PtCuIn₄ (I422, #97); PET-OMat-S (machine-learned potential); formation energy: -0.20 eV per atom
Ca₂TeO (P4/mmm, #123); DFT (LDA); average volume per atom: 23.0 A^3/atom
CdHgZn₂S₄ (I4̄, #82), at the lattice parameters of CdHgZn₂Se₄; DFT-HSE06; calculated E_gap: 1.63 eV
K₂Sn₂Se₅S (P1, #1); DFT-PBEsol; orientationally averaged effective hole mass (harmonic average): 1.230 mₑ; Hill-averaged shear modulus G_H: 7.25 GPa; Hill-averaged Young's modulus: 19.07 GPa; maximum phonon frequency at Γ (simulation cell): 330.6 cm^-1; ΔH_mix relative to KSnS₃ (P1̄) and KSnSe₃ (P1̄): 8.164 meV atom⁻¹; Poisson's ratio ν_H in the Hill approximation: 0.314
HgBe₃S₂Se₂ (Pmm2, #25), (001) in-plane biaxial strain of +1.6%, no out-of-plane cell relaxation; evGW0@r2SCAN; calculated lowest direct band-gap energy E_dir: 2.779 eV
ZrPtSi (Pnma); DFT-r2SCAN; formation energy: -1.24 eV per atom
Sc2O (P-3m1); SevenNet-l3i5 (machine-learned potential); average volume per atom: 15.1 A^3/atom
NaAg3ZrSe4 (P-43m); DFT-HSE06; calculated lowest direct band-gap energy E_dir: 2.695 eV
Ir₁₀NiAg (I4/mmm, #139); DFT-r2SCAN; calculated E_gap: 0.00 eV
AgAl₇ (Cmmm, #65); HSE12; calculated E_gap: 0.00 eV
B19 VPt, +1.6% uniaxial deformation along [010]; r2SCAN+SOC; calculated E_gap: 0.00 eV
PdAuSn₂ (P3̄m1, #164); DFT-r2SCAN; formation energy: -0.33 eV per atom
half-Heusler TiPtGe (F-43m), -3% biaxial strain in the (110) plane; evGW0@r2SCAN; calculated E_gap: 1.21 eV
Ge₅SiN₈ (F4̄3m, #216); DFT-HSE06; calculated lowest direct band-gap energy E_dir: 3.294 eV
Mg5NbO6 (C2/m); PBEsol+SOC (remark: doubtful: a missing or small moment may come from starting with too little spin, or none); average DOS within approximately ±0.4 eV of the Fermi level: 0.562 states/eV per atom
GdCuO₂ (P6₃/mmc, #194), under 4.5 GPa pressure; DD-r2SCANH; magnetic moment per atom: 1.75 Bohr magnetons per atom
CaPbO2S (P4mm); AM05; average volume per atom: 18.6 A^3/atom
Sc₂Te₃ (scandium(III) telluride) (R3̄c, #167); DFT (LDA); frequency of the lowest Γ-point optical mode (negative values denote imaginary frequencies): 56.98 cm^-1
zinc-blende aluminum arsenide; DFT-PBEsol; average lattice thermal conductivity at 300 K: 74.86 W/m·K; average κ_L at 300 K (isotopically pure): 74.86 W/m·K [experiment: thermal conductivity = 84 W/(m K) (sphalerite, 300 K)]
Cs₂RbAgF₄ (Immm, #71); PET-MAD-S 1.6 (machine-learned potential) (remark: doubtful: the cell and its end members may not have kept one structure); ΔH_mix relative to Cs₃AgF₄ (Immm) and Rb₃AgF₄ (Immm): 20.01 meV atom⁻¹
In₄GaAsSb₄ (Imm2, #44), ε_biax = -2.4% in the (001) plane; PET-OMat-S (machine-learned potential); frequency of the lowest Γ-point optical mode (negative values denote imaginary frequencies): 32.76 cm^-1
Zr2CuH2 (I4/mmm), on the lattice of Zr2PdH2; DFT-PBEsol (remark: without LO-TO splitting); ω_max(Γ): 1135 cm^-1
La₂AuSi (Pmmm, #47); DFT-r2SCAN; average DOS within approximately ±0.2 eV of the Fermi level: 0.627 states/eV per atom; Fermi velocity averaged over the Fermi surface: 3.986 10⁵ m/s; polarization-averaged intraband plasma energy: 3.885 eV; ρ_0λ averaged over transport directions: 19.57 10⁻¹⁶ Ω m²
1T-TiTe2 (P-3m1), +3% shear strain between [1-100] and [0001]; HSE06+D3(BJ); calculated E_gap: 0.00 eV [experiment: unstrained TiTe2 (P-3m1): band gap = 0 eV (metallic, no gap)]
Ba₂PdCuP₂ (P6̄m2, #187); r2SCAN+rVV10; formation energy: -0.99 eV per atom
Ga₅In₃As₈ (P3m1, #156); MACE-MPA-0 (machine-learned potential); frequency of the lowest Γ-point optical mode (negative values denote imaginary frequencies): 23.27 cm^-1
zinc-blende boron phosphide (F4̄3m, #216), -2% uniaxial deformation along [110]; CHGNet 0.3.0 (machine-learned potential); strain-induced change in total energy: 0.902 meV atom⁻¹; longitudinal stress in uniaxial tension (+) or compression (−): -1.150 GPa
In₂Al₄Se₅S (Cm, #8); r2SCAN+D3(BJ) (remark: doubtful); electron band mass: 0.36 mₑ
Ca₂Zn₃Se₄Te (Imm2, #44); TASK; calculated lowest direct band-gap energy E_dir: 2.665 eV
CsPdI3 (C2/m); DFT-r2SCAN (remark: doubtful); electron band mass: 3.07 mₑ
Ca₂Ta₂O₇ (calcium pyrotantalate) (Fd3̄m, #227); DFT-r2SCAN; a-axis length: 10.43 angstrom; mass density: 6.483 g/cc; average distance from each atom to its closest neighbor: 2.051 angstrom; shortest Ca–neighbor distance in the first coordination shell: 2.259 angstrom; d_max from Ca to its first coordination shell: 2.259 angstrom [experiment: a = 10.42 Å (pyrochlore)]
LaTiAu2Zn (I-4m2); PBEsol+DMFT; largest paramagnetic-state d-shell local moment at long times: 0.521 μB; highest instantaneous on-site magnetic moment of the d electrons: 1.778 μB; ratio of the quasiparticle effective mass to the band mass: 1.233